First-principles data

PBE predicts that HfPtSi in Pnma has a lattice constant a of 6.603 Å, a lattice constant b of 3.904 Å and a lattice constant c of 7.580 Å. In the lab, it shows a = 6.544, b = 3.88, c = 7.5 Å (X-ray diffraction, on the paper's own axes).
r²SCAN predicts that ordered TiSi₀.₇₅Ge₀.₂₅ in Fmmm has a lattice constant a of 7.284 Å, a lattice constant b of 7.587 Å and a lattice constant c of 8.566 Å.
PBE gives RuNiGeSi in P2₁ a lattice constant a of 4.681 Å, a lattice constant b of 4.682 Å, a lattice constant c of 4.765 Å, a density of 8.284 g/cm³, a mean distance to the nearest neighbour of 2.419 Å and a β of the conventional cell of 90.37 °.
PBEsol predicts that KI in Fm3̄m has a lattice constant a of 6.984 Å. In the lab, it shows a = 7.07 Å (rock-salt, 298 K).
PBEsol gives WSiC₂ in P3m1 a lattice constant a of 3.090 Å and a lattice constant c of 5.588 Å.
PBEsol gives a free-standing 2D crystal of GeSb₂Te₄ a lattice constant a of 4.193 Å and a height between the outermost atoms of 10.91 Å.
PBEsol gives the point defect Sb(Fe) in a sheet of FeGa₂S₄ (substitution level 1/4) a lattice constant a of 3.670 Å, a height between the outermost atoms of 9.236 Å, a mean distance from the doped site to its 6 nearest neighbours of 2.641 Å and a change in area per atom of 3.790 %.
PBE gives C15 NbCr2 in Fd-3m a lattice constant a of 6.943 Å. In experiments on it, a = 6.99 Å.
r²SCAN gives the point defect Br(S) in O3-type NaCrS₂ (substitution level 1/14) a lattice constant a of 3.613 Å, a lattice constant c of 19.40 Å, a mean distance from the doped site to its 3 nearest neighbours of 2.741 Å and a change in volume per atom of 2.316 %.
PBE+D3(BJ) predicts that CeLaTeI₂ in R3m has a lattice constant a of 4.397 Å, a lattice constant c of 32.65 Å, a density of 6.019 g/cm³, a mean distance to the nearest neighbour of 3.163 Å and a mean spacing of the layers of 10.88 Å.
PBEsol predicts that N substituting for O (site 2 of 3) in GeSi2O6 in C2 (4.17% N) has a lattice constant a of 8.709 Å, a lattice constant b of 4.923 Å, a lattice constant c of 5.511 Å, a mean distance from the doped site to its 2 nearest neighbours of 1.768 Å and a change in volume per atom of 0.327 %.
PBE+D3(BJ) gives the point defect Cd(Ga) in ordered In₀.₅Ga₀.₅Se in P6̄m2 (substitution level 1/8) a lattice constant a of 3.932 Å, a lattice constant c of 16.00 Å, a mean distance from the doped site to its 4 nearest neighbours of 2.607 Å and a change in volume per atom of 0.023 %.
PBEsol predicts that Ni₂ZnCu in Fm3̄m has a lattice constant a of 5.627 Å, a density of 9.182 g/cm³, a mean distance to the nearest neighbour of 2.437 Å and a shortest distance between two atoms of 2.437 Å.
LDA gives ordered Cd₀.₅Mg₀.₅S₀.₇₅Se₀.₂₅ in Pmm2 a lattice constant a of 4.083 Å, a lattice constant b of 4.085 Å and a lattice constant c of 11.40 Å.
PBE gives C1b MnPtSb a lattice constant a of 6.228 Å. Experimentally, it has a = 6.195 Å (diffraction).
PBE gives P substituting for C (site 6 of 6) in GeSi5C6 in P3m1 (1 in 24) a lattice constant a of 3.146 Å, a lattice constant c of 15.45 Å, a mean distance from the doped site to its 4 nearest neighbours of 2.199 Å and a change in volume per atom of 2.472 %.
PBEsol gives Pb substituting for Ga in GaAlNP in P3m1 (1 in 9) a lattice constant a of 3.535 Å, a lattice constant c of 5.872 Å, a mean distance from the doped site to its 4 nearest neighbours of 2.565 Å and a change in volume per atom of 2.983 %.
PBE gives the point defect Cl(Te) (site 1 of 3) in a sheet of BiSb₃S₃Te₃ (substitution level 1/6) a lattice constant a of 4.122 Å, a lattice constant b of 7.294 Å, a height between the outermost atoms of 7.230 Å, a mean distance from the doped site to its 6 nearest neighbours of 3.088 Å and a change in area per atom of 0.928 %.
PBEsol gives SnPtTe4 in C2/m a lattice constant a of 12.98 Å, a lattice constant b of 4.128 Å, a lattice constant c of 7.223 Å, a density of 8.355 g/cm³, a mean distance to the nearest neighbour of 2.761 Å and a β of the conventional cell of 122.2 °.
PBEsol predicts that cubic perovskite CsCdBr₃ has a lattice constant a of 5.477 Å, a density of 4.901 g/cm³, a mean distance to the nearest neighbour of 2.966 Å and a mean distance from Cd to its 6 nearest neighbours of 2.739 Å. Measurements on CsCdBr3 (Pm-3m) find a = 5.33 Å (diffraction). Measurements on CsCdBr3 (hexagonal, P63/mmc) find a density of 4.77 g/cm³.
r²SCAN predicts that Os4Cd3Si3 in C2/m has a lattice constant a of 14.30 Å, a lattice constant b of 3.009 Å, a lattice constant c of 7.223 Å, a density of 12.94 g/cm³, a mean distance to the nearest neighbour of 2.516 Å and a β of the conventional cell of 102.5 °.
PBEsol gives SrCu2O2 in I41/amd a lattice constant a of 5.419 Å and a lattice constant c of 9.779 Å. Measurements on it find a = 5.48, c = 9.82 Å.
PBE predicts that InGaSeTe in C2 has a lattice constant a of 10.68 Å, a lattice constant b of 8.435 Å, a lattice constant c of 6.758 Å, a density of 5.398 g/cm³, a mean distance to the nearest neighbour of 2.721 Å and a β of the conventional cell of 127.8 °.
PBEsol gives TaP in I4₁md a lattice constant a of 3.309 Å, a lattice constant c of 11.29 Å, a density of 11.39 g/cm³, a mean distance to the nearest neighbour of 2.511 Å and a mean distance from Ta to its 6 nearest neighbours of 2.516 Å. Measurements on it find a = 3.32, c = 11.34 Å (body-centred tetragonal, non-centrosymmetric, single crystal, 300 K, x-ray diffraction) and a density of 11.1 g/cm³ (given as specific gravity).
LDA gives Li substituting for Zn in ZnAl2O4 spinel in Fd-3m (1 in 4) a lattice constant a of 8.004 Å, a mean distance from the doped site to its 4 nearest neighbours of 1.925 Å and a change in volume per atom of -0.800 %.
PBEsol predicts that Fe₂O₃ in R3̄c has a lattice constant a of 4.711 Å, a lattice constant c of 13.21 Å, a density of 6.265 g/cm³, a mean distance to the nearest neighbour of 1.871 Å and a shortest distance between two atoms of 1.871 Å. In experiments on Fe2O3 (hematite, R-3c), the density is 5.12 g/cm³.
PBEsol gives the point defect Ga(Mg) in B4 MgO (substitution level 1/18) a lattice constant a of 3.296 Å, a lattice constant c of 5.089 Å, a mean distance from the doped site to its 4 nearest neighbours of 1.911 Å and a change in volume per atom of 1.179 %.
PBE gives YSc₄N₅ in C2/m a lattice constant a of 10.78 Å, a lattice constant b of 3.249 Å and a lattice constant c of 7.972 Å.
r²SCAN predicts that LaSO in Cmce has a lattice constant a of 13.25 Å, a lattice constant b of 5.944 Å, a lattice constant c of 5.939 Å, a density of 5.308 g/cm³, a mean distance to the nearest neighbour of 2.289 Å and a shortest distance between two atoms of 2.093 Å. In the lab, it shows a = 13.215, b = 5.943, c = 5.938 Å (diffraction, on the paper's own axes).
rev-vdW-DF2 predicts that 3R-WS₂ has a lattice constant a of 3.172 Å, a lattice constant c of 18.54 Å, a density of 7.643 g/cm³, a mean distance to the nearest neighbour of 2.416 Å and a mean distance from S to its 3 nearest neighbours of 2.416 Å. Experiment gives WS2 (R3m) a = 3.149, c = 18.434 Å (3R) and a density of 7.73 g/cm³ (3R).
PBE gives cubic Li₃Bi a lattice constant a of 6.727 Å. As measured, Li3Bi (Fm-3m) has a = 6.708 Å (powder, X-ray diffraction).
PBEsol predicts that a free-standing 2D crystal of ordered Hf₀.₅Zr₀.₅S₂ has a lattice constant a of 3.612 Å, a lattice constant b of 6.258 Å, a mean distance to the nearest neighbour of 2.530 Å, a height between the outermost atoms of 2.899 Å and a mean distance from S to its 3 nearest neighbours of 2.538 Å.